DFT results

* monoclinic Al5Sb3As2 (C2): r²SCAN E_f -0.39 eV/atom
* SrCrO2 (P4/mmm), on the lattice of SrCuO2: GGA-PBEsol magnetization M 0.74 μB/atom
* trigonal intermetallic Y3PtZn2 (P-3m1): LAK density of electronic states g(E) within roughly 0.2 eV on either side of the Fermi level 0.539 states/eV per atom
* tetragonal intermetallic SrPbBi2 (P4/mmm): DFT-LDA (remark: without LO-TO splitting) top zone-centre optical mode 127 cm^-1
* half-Heusler PbPdZr: DFT-LDA (remark: doubtful: the cell isn't fully relaxed) atomic volume 21.1 Å³ per atom
* orthorhombic intermetallic CrCo3 (Pmmn): GGA-PBEsol (remark: doubtful) E_f -0.03 eV/atom
* rhombohedral bismuth lanthanum gallium oxide (Bi2LaGaO6) (R3): DD-RSH-CAM calculated smallest valence-to-conduction band gap at the same k-point 4.778 eV, optical transition energy (median) 8.098 eV
* CaIn2Se4 (P-42m): r²SCAN elastic modulus C33 36.83 GPa, elastic modulus C44 4.07 GPa, Voigt-Reuss-Hill Poisson ratio ν_VRH 0.391
* rhombohedral SnGeO3 (R-3), uniaxial strain ∥ [11-20]: -1%: r2SCAN+rVV10 average Poisson strain 0.325 %
* trigonal intermetallic Ni2CuIn2 (P-3m1), +1.5% biaxial strain parallel to (0001): r²SCAN density of electronic states g(E) within roughly 0.2 eV on either side of the Fermi level 0.566 states/eV per atom, energy relative to the unstrained structure 4.548 meV per atom, average in-plane stress (tensile positive) 3.020 GPa
* orthorhombic BiAgSb2Te4 (Cmmm): MS-PBEl (remark: doubtful: it includes the strain energy of another functional's geometry) energy relative to the ordered I4/mmm structure -14.02 meV per atom
* orthorhombic tin gallium chloride (SnGaCl5) (Immm): r²SCAN E_f -1.07 eV/atom
* triclinic C17H10N5O8Te4 (P-1): r2SCAN+D3(BJ) softest optical mode frequency at q = 0 (negative if unstable) 20.54 cm^-1
* orthorhombic TaSr2NO3 (Immm), 6 GPa: HSE calculated bandgap energy 1.72 eV
* Ta5W3 (Im-3m): optB86b-vdW E_f -0.06 eV/atom
* tetragonal hafnium nickel antimonide (HfNi6Sb) (P4/mmm): r²SCAN E_f -0.31 eV/atom
* orthorhombic titanium selenide (TiSe3) (Cmcm): rev-vdW-DF2 atomic volume 21.5 Å³ per atom
* orthorhombic intermetallic TaMnNi5Rh (Pmmm), uniaxial strain ∥ [010]: -0.8%: PBEsol+DMFT max. long-lived d moment (PM state) 3.651 μ_B, largest instantaneous d-shell magnetic moment 3.793 μ_B
* rhombohedral strontium scandium sulfide (SrScS2) (R-3m): r²SCAN Debye temperature derived from elastic moduli 433.8 K
* 3R-GaSe, ε = +1.5% along [11-20], all other strain components zero: r2SCANh calculated smallest valence-to-conduction band gap at the same k-point 1.809 eV [measured: unstrained GaSe (R3m): band gap 2.01 eV (295 K, photoluminescence peak)]
* orthorhombic C2Cl4N3P (Cmcm), +1% biaxial strain parallel to (001): HSE06+D3 cell parameter a 7.357 Å, cell parameter along the b axis 13.00 Å, c-axis lattice parameter 8.751 Å, density ρ 1.895 g/cc, mean distance to the closest neighbouring atom 1.553 Å, shortest P nearest-neighbour distance 1.607 Å
* orthorhombic CS2 (Cmce), -1.6% biaxial strain parallel to (001): HSE06+D3 absorption edge at α = 10 μm⁻¹ 4.339 eV, reflectance (589 nm) 11.38 %, RI at 589 nm 2.018, k at 589 nm 0.000, RI at 193 nm 0.058, k at 193 nm 0.578
* orthorhombic IrAsTe (Pca21), ε = -2.25% along [010], all other strain components zero: TASK calculated bandgap energy 1.14 eV
* monoclinic tantalum molybdenum rhenium selenide (TaMoReSe6) (Cm): HLE17 mh* (harmonic average over directions) 1.470 mₑ
* Rb3TcO4 (I-42m), +2% uniaxial strain along [100]: MACE-MPA-0 (machine-learned potential) atomic volume 22.4 Å³ per atom
* triclinic C4H5BrN2O (P-1), -1% biaxial strain parallel to (001): HSE06+D3 distance from carbon to the furthest atom in its first coordination sphere 1.472 Å
* orthorhombic scandium tin germanide (Sc4Sn3Ge) (Pmm2), uniaxial strain ∥ [001]: -1%: r²SCAN density of electronic states g(E) within roughly 0.2 eV on either side of the Fermi level 0.542 states/eV per atom, energy relative to the unstrained structure 1.304 meV per atom, uniaxial stress (tension positive) -1.690 GPa
* rhombohedral Zn4CdS2Se3 (R3m): PET-OMat-S (machine-learned potential) G_Hill 25.60 GPa, modulus of elasticity (Hill average) 66.76 GPa, elastic modulus C11 95.63 GPa, elastic modulus C12 38.43 GPa, elastic modulus C13 33.63 GPa, elastic modulus C33 108.4 GPa
* monoclinic Sn2Cd3Se3TeS (Cm): BEEF-vdW conduction-band effective mass 0.39 mₑ
* Mn2MoN (R3m), -2% biaxial strain in the (11-20) plane: GGA-PBEsol magnetization M 0.29 μB/atom
* monoclinic strontium bismuth bromide (Sr4BiBr5) (C2/m): DD-r2SCANH calculated smallest valence-to-conduction band gap at the same k-point 2.703 eV
* cubic intermetallic ZnCu7 (Fm-3m): GGA-PBEsol cell parameter a 7.198 Å, density ρ 9.086 g/cc, mean distance to the closest neighbouring atom 2.545 Å